At the HSE06@PBE level, a sheet of In2SeS (+1% biaxial strain in its plane) (remark: doubtful) shows a conduction band minimum below the vacuum level of 4.37 eV.
At the DFT-PBE level, Ge3Si [P-4m2] shows a computed bandgap of 0.17 eV.
According to PBE+D3(BJ), CdS2Zn [Pm] (+1.5% (001) biaxial strain) has a hole conductivity effective mass (directional harmonic mean) of 0.365 m_e.
According to DFT-PBEsol, MgTe [F-43m] has a Voigt-Reuss-Hill Poisson ratio ν_VRH of 0.356, a longitudinal sound velocity v_l (polycrystalline) of 3.711 km/s, a polycrystalline shear wave velocity of 1.757 km/s and a Debye temperature Θ_D from the average sound velocity of 182.7 K.
According to DFT (r2SCAN), Co9TaTiW [P3m1] ([0001] axis strained by +2.4%, remaining dimensions unchanged) has an average distance from each atom to its closest neighbor of 2.512 angstrom, a shortest center-to-vertex distance in the Co coordination polyhedron of 2.503 angstrom and a largest Co–ligand distance in the first coordination shell of 2.591 angstrom.
According to DFT-PBEsol, AgCaGaSb2 [P3m1] (-1% (0001) biaxial strain) has an a-axis length of 4.476 angstrom, a unit-cell edge length c of 7.428 angstrom, a theoretical density of 5.943 g cm⁻³, an average distance from each atom to its closest neighbor of 2.792 angstrom, a shortest center-to-vertex distance in the Ca coordination polyhedron of 3.080 angstrom and a largest Ca–ligand distance in the first coordination shell of 4.009 angstrom.
According to DFT-PBE, L12 Ir3Ta [Pm-3m] has a min. optical phonon freq. at Γ (imag. as negative) of 121.3 cm^-1.
According to DFT-PBE, Er4Ni6P6Rh [Im-3m] has a V/N of 14.5 Å3/atom.
According to PBE+D3(BJ), Sn2S2SeTe [P3m1] has an E_f of -0.34 eV/atom.
At the WC level, NSiTaZr [R3m] (at the lattice parameters of ZrVSiN) shows a N(E) within ~0.2 eV of E_F of 0.521 states/eV per atom and a ⟨v_F⟩ of 5.046 10⁵ m/s.
According to DFT-PBE, a nanosheet of HfSe2 (hafnium diselenide) (under an in-plane biaxial strain of -0.5%) has an E_strain of 0.695 meV/atom and a mean in-plane stress (σ_xx + σ_yy)/2 (negative in compression) of -0.577 N/m.
According to hybrid DFT (HSE06), BaBrI [F-43m] has a computed bandgap of 5.23 eV. Experiment gives BaBrI (Pnma) a band gap of 5.58 eV (measured exciton peak).
According to DFT (r2SCAN), AlC3InN6 [R3c] has a V/N of 12.3 Å3/atom.
At the DFT-PBE level, Al8Mn4Sc [I4/mmm] shows a V/N of 14.6 Å3/atom. Experimentally, Al8Mn4Sc (I4/mmm) has a volume of 14.99 Å³/atom (diffraction).
According to DFT (r2SCAN), NbS10Ta3 [Pmm2] has a N(E) within ~0.4 eV of E_F of 0.281 states/eV per atom.
According to DFT-PBEsol, O9Pb3SnZr2 [P4mm] has a computed bandgap of 2.27 eV.
At the SevenNet-l3i5 (machine-learned potential) level, O8TiZr3 [I-42m] (+2% (110) biaxial strain) shows a V/N of 11.6 Å3/atom.
According to vdW-DF-cx, β-thallium has a ⟨v_F⟩ of 13.28 10⁵ m/s, a G_VRH of 7.15 GPa, an isotropic Young's modulus in the Voigt–Reuss–Hill (VRH) scheme of 20.11 GPa, a second-order elastic constant C11 of 39.78 GPa, a second-order elastic constant C12 of 34.09 GPa and a second-order elastic constant C44 of 13.00 GPa. In the lab, it shows a C11 of 43 GPa (at 523 K, by inelastic neutron scattering), a C12 of 39 GPa (at 523 K, by inelastic neutron scattering) and a C44 of 12 GPa (at 523 K, by inelastic neutron scattering). In the lab, Tl (P63/mmc) shows a Young's modulus of 8.3 GPa. In the lab, Tl (hexagonal, P63/mmc) shows a shear modulus of 2.8 GPa.
According to hybrid DFT (HSE06), AlAs3In2 [P3m1] has a computed bandgap of 0.77 eV.
At the DFT-PBEsol level, Fe (iron) [Fm-3m] (remark: doubtful) shows a compression modulus of 319 GPa. Experiment gives Fe (α, Im-3m) a bulk modulus of 168 GPa (300 K).
According to rev-vdW-DF2, Na2Bi2SO3 [Imm2] (at 2 GPa) has a computed bandgap of 1.55 eV.
At the DFT-PBEsol level, B27 titanium monosilicide shows a min. optical phonon freq. at Γ (imag. as negative) of 170.8 cm^-1.
According to DFT-PBEsol, Cd2SeTe [P3m1] (-1.5% (0001) biaxial strain) (remark: without LO-TO splitting) has a highest optical phonon frequency at Γ of 179 cm^-1.
At the PET-OMAD-S (machine-learned potential) level, gamma-copper(I) bromide [F-43m] (+3% (001) biaxial strain) shows a min. optical phonon freq. at Γ (imag. as negative) of 129.7 cm^-1.